According to DD-PBE0, monoclinic CsKAuSb (No. 11) has a calculated Eg of 1.32 eV.
At the r2SCAN level, B19 MoIr (Pmma) (+2% biaxial strain in the (001) plane, other dimensions held) shows a calculated Eg of 0.00 eV. Measurements on unstrained MoIr (Pmma) find a band gap of 0 eV (a metal, no gap).
At the M06-SX level, RhIn2 (Fm-3m) shows a calculated Eg of 0.00 eV.
According to HSE06, orthorhombic SrHg₂ (No. 65) has a calculated Eg of 0.00 eV.
At the r2SCAN50 level, B5N2P2As (I-4m2) (-2% uniaxial strain along [001]) shows a calculated Eg of 3.41 eV.
According to HSE06, Ti2PdNi3Al2 (P-4m2) (+4.5% shear strain between [001] and [100]) has a calculated Eg of 0.00 eV.
At the HSE06 level, PrAuSn (P63mc) (on the lattice of PrAuGe) shows a calculated Eg of 0.00 eV.
According to HISS, cubic ScAgCuIn (No. 216) (-2% biaxial strain in the (001) plane) has a calculated Eg of 0.00 eV.
According to AM05, monoclinic Ir₂Cu₂Ag (No. 12) has a calculated Eg of 0.00 eV.
According to HSE06, tetragonal tungsten monosulfide (WS) (No. 109) (on the lattice of NbS) has a calculated Eg of 0.00 eV.
According to r2SCAN, Ga4N3P (I-42m) has a calculated Eg of 1.11 eV.
According to SCAN+rVV10, rhombohedral Ba₂HgO₃ (No. 166) has a calculated Eg of 2.55 eV.
At the r2SCAN50 level, cubic LiScRhAs (No. 216) (on the lattice of LiScRhSb) shows a calculated Eg of 2.04 eV.
According to PBE0, tetragonal Cu₂HgTiS₄ (No. 121) has a calculated Eg of 1.99 eV.
At the HSE06+D3(BJ) level, AlOCl (Pmmn) shows a calculated Eg of 7.59 eV.
According to HSE06, NiCu4 (I4/m) (on the lattice of PdCu4) has a calculated Eg of 0.00 eV. In the lab, unstrained Cu0.8Ni0.2 (alloy) shows a band gap of 0 eV (metallic, no gap).
According to HSE06, Ir2Ni (P-3m1) (-1% uniaxial strain along [11-20]) has a calculated Eg of 0.00 eV.
According to HSEsol, trigonal zinc sulfide (ZnS) (No. 156) (-1% biaxial strain in the (11-20) plane) has a calculated Eg of 3.27 eV. Experiment gives unstrained ZnS (sphalerite, F-43m) a band gap of 3.6 eV.
According to r2SCAN+rVV10+SOC, orthorhombic Ti₃Pt₂PdZn₂Al (No. 38) has a calculated Eg of 0.00 eV.
According to GLLB-SC, chalcopyrite AgAlSe2 (I-42d) has a calculated Eg of 2.57 eV. When AgAlSe2 (I-42d) is measured, the band gap is 2.55 eV (chalcopyrite).
According to r2SCAN, orthorhombic ordered YSc₀.₅In₀.₅N₂ (No. 65) (+2.4% biaxial strain in the (001) plane, other dimensions held) has a calculated Eg of 1.16 eV.
According to CAM-B3LYP, MgZn2O3 (P3m1) (+1.5% biaxial strain in the (0001) plane) has a calculated Eg of 6.07 eV. As measured, MgZn2O3 (alloy, P63mc) has a band gap of 3.99 eV (film, optical transmission).
At the DD-r2SCANH level, Bi2S2BrCl (Pmm2) shows a calculated Eg of 2.50 eV.
At the HSE06+D3(BJ) level, SiS (Cmc21) (+2% biaxial strain in the (010) plane) (remark: doubtful) shows a calculated Eg of 0.55 eV.